Calculated properties

Experiment gives undoped Ti4Bi2O11 (monoclinic, C2/c) an optical gap of 3.24 eV (powder, UV-Vis diffuse reflectance). mBEEF predicts that a selenium dopant on an oxygen site (Se_O) (site 5 of 6) in Ti4Bi2O11 (P-1, No. 2) (1/22 substitution) (remark: doubtful: the cells may differ in a second way, such as a distortion that only some of them made, so their differences needn't come from the stated change) has a calculated widest gap near the Fermi level of 2.502 eV and a calculated gap between filled and empty levels of 2.502 eV.

HSE06+D3(BJ) gives a selenium dopant on an iodine site (Se_I) in InTeI (C2/m, No. 12) (1/12 substitution) (remark: doubtful) a calculated widest gap near the Fermi level of 1.021 eV.

In the lab, undoped Ca2Sb2O7 (Imma) shows a band gap of 4.02 eV. LDA predicts that a sulfur dopant on an oxygen site (S_O) (2-fold site) in weberite Ca2Sb2O7 (1/28 substitution) has a calculated widest gap near the Fermi level of 1.553 eV and a calculated gap between filled and empty levels of 1.553 eV.

DD-r2SCANH gives a neutral sulfur vacancy (V_S) (next to 3 Cd and 1 Mg) in Cd2Mg2S3Te (R3m, No. 160) (32-atom supercell) a calculated widest gap near the Fermi level of 1.847 eV and a calculated gap between filled and empty levels of 1.847 eV.

HSE06 predicts that Ti2FeO5 (P-1, No. 2) (remark: doubtful) has a calculated widest gap near the Fermi level of 1.674 eV.

HSE06 gives TlScFr2Br6 (Fm-3m, No. 225) a calculated widest gap near the Fermi level of 4.112 eV and a calculated gap between filled and empty levels of 4.112 eV.

Experiment gives In2S3 (I41/amd) a band gap of 2.12 eV (powder, optical characterisation). PBEsol+D3(BJ) predicts that In2S3 (P1, No. 1) has a calculated widest gap near the Fermi level of 0.923 eV and a calculated gap between filled and empty levels of 0.923 eV.

HSE06+D3(BJ) gives a neutral sulfur vacancy (V_S) (site 3 of 3) in SnZrS3Se (Cm, No. 8) (36-atom supercell) a calculated widest gap near the Fermi level of 0.510 eV and a calculated gap between filled and empty levels of 0.000 eV.

r2SCAN+D3(BJ)-ATM gives a neutral oxygen vacancy (V_O) (site 4 of 8) in Ga2Mg3GeO8 (Cm, No. 8) (28-atom supercell) a calculated widest gap near the Fermi level of 2.446 eV and a calculated gap between filled and empty levels of 2.446 eV.

LDA gives Cd substituting for Li in K2LiAlP2 (Ibam) (1 in 4) a calculated widest gap near the Fermi level of 1.195 eV and a calculated gap between filled and empty levels of 0.000 eV.

HSE06 predicts that a germanium dopant on a lead site (Ge_Pb) in Ti3PbO7 (P2_1/m, No. 11) (1/4 substitution) has a calculated widest gap near the Fermi level of 2.620 eV and a calculated gap between filled and empty levels of 2.620 eV.

Experiment gives SiO2 (phase not stated) a band gap of 9.0 eV (300 K). DD-r2SCANH predicts that beta-cristobalite SiO2 (I-42d, No. 122) has a calculated widest gap near the Fermi level of 10.75 eV and a calculated gap between filled and empty levels of 10.75 eV.

DD-r2SCANH gives Cd4Mg2S5Se (Cm, No. 8) a calculated widest gap near the Fermi level of 3.430 eV and a calculated gap between filled and empty levels of 3.430 eV.

HSE06 gives Ca3TeO6 (P21/c) a calculated widest gap near the Fermi level of 5.536 eV and a calculated gap between filled and empty levels of 5.536 eV.

LDA predicts that NaZr2VF11 (C2/m) has a calculated widest gap near the Fermi level of 5.043 eV and a calculated gap between filled and empty levels of 0.894 eV.

HSE06 gives a neutral gallium vacancy (V_Ga) (site 7 of 7) in Ga7PAs6 (R3m, No. 160) (42-atom supercell) a calculated widest gap near the Fermi level of 0.567 eV and a calculated gap between filled and empty levels of 0.000 eV.

r2SCAN gives a sodium dopant on a strontium site (Na_Sr) (3-fold site) in Sr7H12Cl2 (P-6, No. 174) (1/14 substitution) a calculated widest gap near the Fermi level of 4.314 eV and a calculated gap between filled and empty levels of 0.000 eV.

DD-r2SCANH gives a neutral oxygen vacancy (V_O) (next to 1 Nb and 1 Ta) in NbTa3K4O12 (Im-3m, No. 229) (40-atom supercell) a calculated widest gap near the Fermi level of 1.978 eV, a calculated gap between filled and empty levels of 0.000 eV, a net spin moment of the cell of 2 μB and a largest spin moment on one atom of 0.276 μB.

HSE06 gives a neutral selenium vacancy (V_Se) (next to 3 Cd and 1 Hg) in HgCd3Se2Te2 (Pm, No. 6) (32-atom supercell) a calculated widest gap near the Fermi level of 1.260 eV and a calculated gap between filled and empty levels of 1.260 eV.

In experiments on Ca3SiO (Pnma), the band gap is 0.87 eV (powder, diffuse reflectance). LAK gives Ca3SiO (Pm-3m) a calculated widest gap near the Fermi level of 0.315 eV and a calculated gap between filled and empty levels of 0.315 eV.

HSE06 gives Ga3In2PAs4 (Cm, No. 8) a calculated widest gap near the Fermi level of 0.972 eV and a calculated gap between filled and empty levels of 0.972 eV.

r2SCAN gives a silver dopant on a bismuth site (Ag_Bi) (site 2 of 2) in rhombohedral BiBaO3 (R-3, No. 148) (1/6 substitution) a calculated widest gap near the Fermi level of 0.568 eV and a calculated gap between filled and empty levels of 0.000 eV.

HSE06 predicts that Hf2GeSiO8 (Cmm2) has a calculated widest gap near the Fermi level of 4.662 eV and a calculated gap between filled and empty levels of 4.662 eV.

HISS gives a europium dopant on a lanthanum site (Eu_La) in delafossite CuLaO2 (doped with 6.25% europium) (remark: doubtful) a calculated widest gap near the Fermi level of 3.786 eV.